DFT results

We ran MPB, on r2SCAN with the gap of HSE06 on La3InTe6 (space group Cmc21) and found that its minimum waveguide pitch (two guides, λ = 1550 nm) is 1262 nm. When monoclinic CrTiNbSe4 (space group Cm) is calculated with r2SCAN, the maximum magnetic moment on an individual atom is 3.20 Bohr magnetons, the saturation magnetization is 0.00 T, the abs((N_↑ − N_↓)/(N_↑ + N_↓)) at EF is 0.00 % and the energy of the lowest non-ferromagnetic order relative to the ferromagnetic state is -5 meV per magnetic atom. When monoclinic Y3Zr2N4 (space group C2/m) (spin-orbit: if heavy) is calculated with r2SCAN, the phonon-limited resistivity at room temperature along the most conductive direction (r2SCAN, with any spin-orbit correction) is 43.49 micro-ohm cm, the ratio of worst-direction to best-direction resistivity in r2SCAN, after any SOC correction is 1.79, the r2SCAN Ziman electron-phonon resistivity at 77 K, SOC-corrected where applicable is 4.87 micro-ohm cm, the phonon-limited (1/ρ)(dρ/dT) at room temperature is 0.428 % per K, the r2SCAN Drude scattering time τ of electrons at room temperature, including any SOC correction is 11.2 fs and the r²SCAN intraband plasma frequency with spin-orbit coupling correction, if any is 2.74 eV. When orthorhombic Pt4Cu3Ga (space group Pmmm) is calculated with r2SCAN, the volume per atom is 14 A^3/atom. When vysotskite (PdS) (space group P42/m) is calculated with r2SCAN, the formation energy per atom is -0.5 eV per atom. Experiment gives it a formation enthalpy of -75 kJ/mol (298 K, thermochemical tables). We ran r2SCAN on orthorhombic MnFe14Ge (space group Cmmm) and found that its magnetization M is 2.5 μB per atom. We ran r2SCAN on the (111) surface of Zr2TcCo (space group Fm-3m) and found that its workfunction is 3.5 eV. We ran HSEsol on tetragonal RbNbO3 (space group P4mm) and found that its formation energy per atom is -2.6 eV per atom. We ran r2SCAN on La4MgMo2O12 (space group C2/m) and found that its volume per atom is 15 A^3/atom. We ran HSE06 on AgZn2GaO4 (space group I-42m) and found that its theoretical bandgap is 1.6 eV. We ran r2SCAN on cubic HfNb2Mo (space group F-43m) and found that its modulus of rigidity (G) is 35 GPa and its Young's modulus E is 97 GPa. We ran r2SCAN, intrinsic part, bands filled at 300 K on hexagonal BaPd3Sn2 (space group P6mm) and found that its spin Hall conductivity (r2SCAN) is 150 ħ/e S/cm and its r²SCAN intrinsic SHC for a spin current polarized along its flow direction is 95 ħ/e S/cm. We ran phonons at Γ and the response to a field (r2SCAN+rVV10) on rhombohedral CaBi2Se4 (space group R-3m) and found that its low-frequency dielectric constant used as input to AMSET is 33.3 and its effective polar-mode energy Epo is 21 meV. We ran B3LYP on orthorhombic Si2Se (space group Cmcm) and found that its low-frequency dielectric constant is 5. We ran r2SCAN on monoclinic SiPN3 (space group P2_1) and found that its compression modulus is 147 GPa. When B2 TiPt is calculated with r2SCAN, the volume per atom is 16 A^3/atom. Experimentally, TiPt (Pm-3m) has a volume of 16.26 Å³/atom (diffraction). We ran r2SCAN on cubic SiS2 (space group Fd-3m) and found that its magnetization M is 0.0 μB per atom. We ran PBEsol on the (0001) surface plane of hexagonal Co3InSn2 (space group P6/mmm) and found that its workfunction is 4.5 eV. When orthorhombic KGe3As3 (space group Pnma) is calculated with r2SCAN, the crystal density is 4.24 g/cm^3, the formation energy with respect to competing phases is 18 meV/atom and the cohesive energy is 3.27 eV per atom. When gamma-Mg2GeO4 is calculated with r2SCAN with the gap of HSE06, with independent particles, the highest principal refractive index n_max (532 nm) is 1.76. We ran r2SCAN on NdCu4Ag (space group F-43m) and found that its crystal density is 9.07 g/cm^3, its formation energy with respect to competing phases is -13 meV/atom and its DOS at the Fermi level is 0.43 per eV per atom. When NaAlTe2 (space group I4/mcm) is calculated with B3LYP, of the electrons alone, at long wavelengths, the refractive index anisotropy (Δn) is 0.262 and the index of refraction is 2.425. We ran HSE06 on Ag3Sn2Si3P6 (space group I-43m) and found that its theoretical bandgap is 0.5 eV. We ran r2SCAN on Ba3In3N5 (space group C2/c) and found that its theoretical bandgap is 1.1 eV.